Compound & Space group & System & Theory & Remark & Result & measured \\
\hline
HfNbCN & P2₁/m & - & DFT (PBE) & - & density of states within about 0.4 eV of the Fermi level 0.328 states/eV per atom & - \\
GaY₂N₃ & P3m1 & - & PET-OMAD-S (machine-learned potential) & - & bulk modulus 124 GPa & - \\
Ca₆AuSiN₂ & Fm3̄m & - & r2SCAN meta-GGA & - & volume 22.1 Å³ per atom & - \\
TiVMoN₃ & P3m1 & - & PET-OMat-S (machine-learned potential) & - & shear modulus (Hill average) 115.0 GPa; Young's modulus (Hill average) 304.6 GPa; elastic constant C11 445.2 GPa; elastic constant C12 182.3 GPa; elastic constant C13 232.6 GPa; elastic constant C33 410.8 GPa & - \\
ordered NbAs₀.₅P₀.₅ & Imm2 & +0.75% uniaxial strain along [001] & DFT (PBEsol) & - & lattice constant a 3.350 Å; lattice constant b 3.394 Å; lattice constant c 11.53 Å; density 7.389 g/cm³; mean distance to the nearest neighbour 2.543 Å; shortest distance from As to its first shell of neighbours 2.588 Å & - \\
Sn5Se4Te & C2/m & at 0.5 GPa & r2SCAN meta-GGA & - & lattice constant a 14.21 Å; lattice constant b 4.294 Å; lattice constant c 10.52 Å; density 6.163 g/cm³; mean distance to the nearest neighbour 2.978 Å; mean distance from the Sn site to its 6 nearest neighbours 3.036 Å & - \\
Fe₂Pb & P6₃/mmc & - & DFT (PBEsol) & - & density of states within about 0.2 eV of the Fermi level 0.949 states/eV per atom; spin polarisation near the Fermi level -62.59 %; largest spin moment on one atom 2.592 μB & - \\
CaTi₂Pb₂ & P4/nmm & - & MACE-MPA-0 (machine-learned potential) & doubtful: it relaxed to a cell whose proportions differ from the given one's by over 8% & elastic constant C44 20.98 GPa & - \\
LiAlIr₄O₈ & F4̄3m & - & MACE-MPA-0 (machine-learned potential) & - & formation energy -1.11 eV per atom & - \\
ScGaO₃ & Cm & -2.4% biaxial strain in the (010) plane & r2SCAN meta-GGA & - & electron effective mass 0.45 electron masses & - \\
InLiO & C2/m & at 4 GPa & DFT (PBE) & - & volume 15.8 Å³ per atom & - \\
Sn₂Zn₃O₅ & R3m & - & MACE-MPA-0 (machine-learned potential) & - & formation energy -1.33 eV per atom & - \\
BeZnS₂ & R3m & +3% biaxial strain in the (0001) plane & r2SCAN meta-GGA & - & electron effective mass 0.42 electron masses & - \\
HAsTe3 & R-3 & - & DFT-LDA & without LO-TO splitting & highest zone-center phonon 663 cm⁻¹ & - \\
ordered Cd₀.₅Zn₀.₅Te & P3m1 & - & DFT-LDA & - & hole mass (harmonic mean over directions) 0.182 m_e & - \\
ordered PdGe₀.₅Si₀.₅ & Pmn2₁ & +0.75% uniaxial strain along [001] & DFT (PBE) & - & density of states within about 0.2 eV of the Fermi level 0.275 states/eV per atom; energy relative to the unstrained cell 0.259 meV/atom; uniaxial stress, positive in tension 0.763 GPa & - \\
beta-FeB₄O₇ & - & - & PBE+U & - & magnetic moment 0.00 μB per atom & - \\
ordered Hf₀.₅Ti₀.₅S₂ & Pc & - & DFT (PBEsol) & - & formation energy -1.35 eV per atom & - \\
RuNi₂Cu & Cmmm & on the lattice of CoNi2Cu & DFT (PBEsol) & - & density of states within about 0.2 eV of the Fermi level 1.233 states/eV per atom; mean Fermi velocity 2.652 10⁵ m/s; largest spin moment on one atom 0.000 μB & - \\
InGaAsSb & Pmm2 & - & PET-OMAD-S (machine-learned potential) & - & shear modulus (Hill average) 24.59 GPa; Young's modulus (Hill average) 63.35 GPa; Poisson's ratio (Hill average) 0.288; Vickers hardness (empirical estimate) 3.713 GPa; longitudinal speed of sound in a polycrystal 3.849 km/s; transverse speed of sound in a polycrystal 2.099 km/s & - \\
CdI2 & - & sheet & r2SCAN meta-GGA & - & electron affinity 3.77 eV & - \\
CdPb₂Te₃ & P3̄m1 & - & r2SCAN meta-GGA & - & formation energy -0.47 eV per atom & - \\
Pd3Cu3Sn2 & R3m & - & r²SCAN+rVV10 & - & density of states within about 0.2 eV of the Fermi level 0.325 states/eV per atom & - \\
ordered Ga₀.₂₅Al₀.₇₅As & Amm2 & -2.4% biaxial strain in the (100) plane & GFN1-xTB (tight binding) & - & energy relative to the unstrained cell 9.374 meV/atom; mean in-plane stress, positive in tension -2.804 GPa & - \\
La₂OSe₂ & - & atomically thin sheet & r2SCAN meta-GGA & - & mean in-plane Young's modulus of the sheet 163.6 N/m & - \\
NiAs-type MoN & - & at 7.5 GPa & PET-OMat-S (machine-learned potential) & - & lowest optical phonon at the zone centre (negative if imaginary) 162.6 cm⁻¹ & - \\
PbGe7 & Pmm2 & - & SevenNet-l3i5 (machine-learned potential) & - & lowest optical phonon at the zone centre (negative if imaginary) 40.22 cm⁻¹ & - \\
Fe₃Co₃Zn₂C₂ & P4mm & -1% biaxial strain in the (001) plane & DFT (PBEsol) & - & volume 10.0 Å³ per atom & - \\
Mo₂VWS₈ & P6̄m2 & - & HSEsol & - & magnetic moment 0.08 μB per atom & - \\
quartz (SiO₂) & P3₂21 & +1% biaxial strain in the (0001) plane & DFT (PBEsol) & without LO-TO splitting & highest zone-center phonon 1143 cm⁻¹ & unstrained SiO2 (P3221): highest zone-centre phonon = 1157 cm⁻¹ (1.5 K, infrared reflectivity fit) \\
LiNbO3-type FeTiO₃ & - & - & DFT (PBE) & - & density 4.812 g/cm³; mean distance to the nearest neighbour 1.944 Å; lattice constant a 5.124 Å; lattice constant c 13.81 Å; mean distance from the Fe site to its 6 nearest neighbours 2.091 Å & density = 4.9 g/cm³ (wangdaodeite (LiNbO3 type)), a = 5.124, c = 13.733 Å (LiNbO3-type, natural grains in shocked meteorite, electron diffraction) \\
Hf₅ZrN₆ & P6̄2m & +2.25% uniaxial strain along [0001] & DFT (PBE) & - & mean transverse strain -0.400 % & - \\